Computed values

SevenNet-l3i5+D3(BJ) (machine-learned potential) gives ordered BeBr1.5I0.5 (P1, #1) a volume of 27.4 Å³/atom. SevenNet-l3i5 (machine-learned potential) gives Mg2Cd2Zn2Se3S3 (P1, #1) a volume of 24.9 Å³/atom. PET-OMAD-S (machine-learned potential) predicts that Ga6AlP3Sb4 (R3m) has a volume of 24.8 Å³/atom. r²SCAN predicts that HfVZn (P4/nmm, #129) has a volume of 16.6 Å³/atom. r²SCAN gives ZrNbMo2N4 (Pmm2) a volume of 10.6 Å³/atom. AM05 predicts that SrZn (Cmcm) has a volume of 30.6 Å³/atom. optB88-vdW gives CaPtN (P42/mmc) (+4.5% biaxial strain in the (110) plane) a volume of 17.7 Å³/atom. r²SCAN gives ordered Mg0.5Cd0.25Zn0.25Te (Cm, #8) a volume of 32.8 Å³/atom. PET-OMat-S (machine-learned potential) predicts that TaNiCu2 (P4/mmm, #123) has a volume of 13.1 Å³/atom. PET-OMAD-S (machine-learned potential) gives LaAuGa6 (P4/mmm, #123) (under 20 GPa) a volume of 16.2 Å³/atom. LDA predicts that K2AgOBr (P4/mmm, #123) has a volume of 22.6 Å³/atom. HSE06 predicts that TlCdInI2Br4 (C2, #5) has a volume of 38.3 Å³/atom. GGA-PBEsol gives Rh2CuGe (Fm-3m, #225) a volume of 12.9 Å³/atom. GGA-PBEsol gives C14 Be2W (P63/mmc) a volume of 10.3 Å³/atom. LDA gives zinc-blende BeSe (F-43m, #216) (+0.8% isotropic strain within the (110) plane) a volume of 16.7 Å³/atom. SOGGA11 gives AgIr2Sn2 (P-3m1, #164) a volume of 19.4 Å³/atom. vdW-DF2 gives CuTl2PSe2 (I-4m2) a volume of 31.3 Å³/atom. SG4 gives BaMg2Cu2 (I4/mmm) (-0.75% uniaxial strain along [001]) a volume of 22.8 Å³/atom. WC gives ordered Cs0.5Rb0.5HCl2 (I422, #97) a volume of 28.0 Å³/atom. r²SCAN predicts that CuPbSb (P213, #198) has a volume of 23.9 Å³/atom. r²SCAN gives CsIrS2 (R-3m, #166) a volume of 25.9 Å³/atom. GGA-PBEsol gives La3SnO (Pm-3m, #221) a volume of 24.8 Å³/atom. PET-MAD-S 1.6 (machine-learned potential) predicts that CaMgAsO4F (C2/c, #15) (under 12 GPa) has a volume of 10.9 Å³/atom. Experiment gives CaMgAsO4F (C2/c) at ambient pressure a volume of 12.11 Å³/atom (diffraction). HSE06 gives NbCoPb (F-43m) a volume of 17.8 Å³/atom.